DFT results

Crystal & Space group & Case & Method & Remark & Result & expt. \\
\hline
SnTe & Cmc21 & - & LAK & doubtful: it includes the strain energy of another functional's geometry & enthalpy of formation -0.13 eV atom⁻¹ & SnTe (Fm-3m): formation enthalpy = -60.7 kJ/mol (298 K) \\
As2Zn & P-3m1 & - & DFT (LDA) & - & volume per atom 18.0 Å³ per atom & As2Zn (P21/c): volume = 23.29 Å³/atom (diffraction) \\
HfNW2 & Cmmm & - & HSE03 & - & calculated energy gap 0.00 eV & - \\
BaS2Se4Sr5 & C2/m & - & DFT-r2SCAN & - & mean nearest-neighbour (NN) distance of barium for a coordination number of 6 3.208 Å; mean nearest-neighbour (NN) distance of strontium for a coordination number of 6 3.117 Å & - \\
MoN2 & P63/mmc & P = 10 GPa & DD-RSH-CAM & - & calculated Eg^dir 1.560 eV & - \\
Ca8GeP2Sn & I4/mmm & - & AM05 & - & volume per atom 29.1 Å³ per atom & - \\
BaYF5 & P4/mmm & -2.25% biaxial strain in the (001) plane, other dimensions held & r²SCAN+D3(BJ) & - & E_strain 12.17 meV per atom; mean in-plane stress σ∥ (positive = tensile) -6.539 GPa & - \\
BaCa2Ni4Si4Sr & I4mm & - & HISS+SOC & - & volume per atom 22.6 Å³ per atom & - \\
Al4Ga3La & P4/mmm & - & r²SCAN+D4 & - & volume per atom 19.6 Å³ per atom & - \\
NiO4Ta & F222 & same cell size and shape as FeTaO4 & AM05 & - & calculated energy gap 0.00 eV & - \\
VIrSb & F-43m & at 2.5 GPa & r²SCAN+rVV10 & - & calculated energy gap 0.00 eV & - \\
InAl3PSb3 & Pmm2 & - & DFT-PBEsol & - & enthalpy of formation -0.16 eV atom⁻¹ & - \\
TaPd2P2 & P-3m1 & - & r²SCAN+rVV10 & - & volume per atom 15.6 Å³ per atom & - \\
BaCu2MgO8V2 & P-3 & - & r²SCAN+D3(BJ)-ATM & - & hole conductivity effective mass (directional harmonic mean) 3.255 mₑ & - \\
AgAu4Ni & P4/mmm & - & MACE-MPA-0 (machine-learned potential) & without LO-TO splitting & maximum zone-center phonon frequency (no LO-TO splitting) 178 1/cm & - \\
YAg2Zn2 & I4/mmm & - & SG4 & - & enthalpy of formation -0.23 eV atom⁻¹ & - \\
Li4Si2SeS5 & P1 & - & DFT-HSE06 & - & enthalpy of formation -1.14 eV atom⁻¹ & - \\
Ba2SrZn & Cmm2 & - & DFT-HSE06 & - & volume per atom 48.2 Å³ per atom & - \\
CaLaPdZn & Amm2 & - & DFT-r2SCAN & - & electronic DOS in a window of about ±0.2 eV centered on the Fermi energy 0.716 states/eV per atom; mean magnitude of the group velocity on the Fermi surface 3.462 10⁵ m/s; ħω_p (directional average) 3.158 eV; orientationally averaged ρλ figure of merit 19.63 10⁻¹⁶ Ω m² & - \\
Ga3LaNi & I4mm & - & SOGGA & - & electronic DOS in a window of about ±0.2 eV centered on the Fermi energy 0.492 states/eV per atom & - \\
CaAu2 & Imma & - & DFT-HSE06 & - & frequency of the lowest Γ-point optical mode (negative values denote imaginary frequencies) 42.29 1/cm & - \\
PbSb2O6-type CaSb2O6 & P-31m & -1.5% biaxial strain in the (0001) plane & DFT-PBEsol & - & length of lattice vector a 5.198 Å; c-axis lattice parameter 5.099 Å; theoretical density 5.283 g/cc; mean distance to the closest neighbouring atom 2.040 Å; shortest center-to-vertex distance in the Sb coordination polyhedron 1.997 Å; longest Sb–neighbour distance in the first coordination sphere 1.997 Å & unstrained CaSb2O6 (P-31m): a = 5.24, c = 5.022 Å (294 K, diffraction) \\
Pb3Se4Zn & P4/mmm & - & PET-OMat-S (machine-learned potential) & - & elastic constant C44 12.33 GPa; νH 0.286; polycrystalline P-wave velocity 3.160 km/s; shear sound speed (polycrystalline) 1.730 km/s; θD^el 189.4 K & - \\
LiGaF4 & Cmmm & - & PBEsol+SOC & - & hole conductivity effective mass (directional harmonic mean) 2.998 mₑ & - \\
A15 Mo3Sn & Pm-3n & - & r²SCAN+rVV10 & - & enthalpy of formation 0.03 eV atom⁻¹ & - \\
Ag3AuLa2Si4 & C222 & - & DFT-HSE06 & - & volume per atom 19.6 Å³ per atom & - \\
AgPt2Zn & I-4m2 & same cell size and shape as RhPt2Zn & HSE03 & - & electronic DOS in a window of about ±0.2 eV centered on the Fermi energy 0.384 states/eV per atom; mean magnitude of the group velocity on the Fermi surface 6.765 10⁵ m/s & - \\
RbMgH2Cl & P4/mmm & - & DFT (LDA) & - & volume per atom 17.4 Å³ per atom & - \\
Br2Zn & P-3m1 & - & r²SCAN+D3(BJ) & - & enthalpy of formation -1.15 eV atom⁻¹ & Br2Zn (I41/acd): formation enthalpy = -328.7 kJ/mol (298 K) \\
AsMgO3 & R-3 & - & DFT (LDA) & - & hole conductivity effective mass (directional harmonic mean) 2.168 mₑ & - \\
NbMo7 & I4/mmm & - & DFT-r2SCAN & - & resistivity ρ at 300 K 5.4 μΩ cm & - \\
N3Ti5W & P3m1 & - & DFT-HSE06 & - & volume per atom 12.2 Å³ per atom & - \\